Computed values

## hexagonal Gd11Ir3Br15 (P63/m)
r2SCAN+rVV10 results
mean atomic volume: 30.8 Å^3/atom

## cubic Ca4Rh7Sb6 (Im-3m)
r2SCAN results
mean atomic volume: 19.7 Å^3/atom

## A15 Nb3Ge (Pm-3n)
r2SCAN results
mean atomic volume: 17.0 Å^3/atom
experiment: volume 17.25 Å³/atom (diffraction)

## CrFe3Ni12 (P4/mmm)
r2SCAN results
mean atomic volume: 10.9 Å^3/atom

## RhTi3Te6 (R-3)
r2SCAN results
mean atomic volume: 24.5 Å^3/atom

## orthorhombic RbLiPaS3 (Cmcm)
r2SCAN+rVV10 results
mean atomic volume: 25.7 Å^3/atom

## BSeF (R3m)
r2SCAN+rVV10 results
mean atomic volume: 15.8 Å^3/atom

## orthorhombic BaIn2GaGe (Imm2)
r2SCAN results
mean atomic volume: 26.9 Å^3/atom

## orthorhombic Ca2Mg5Zn4 (Immm)
r2SCAN results
mean atomic volume: 21.9 Å^3/atom

## DyCuCd (P-62m)
r2SCAN results
mean atomic volume: 20.4 Å^3/atom

## orthorhombic MoRu6Al5 (Cmmm)
r2SCAN results
mean atomic volume: 13.5 Å^3/atom

## monoclinic Ca2SmTaO6 (Pc)
r2SCAN results
mean atomic volume: 13.2 Å^3/atom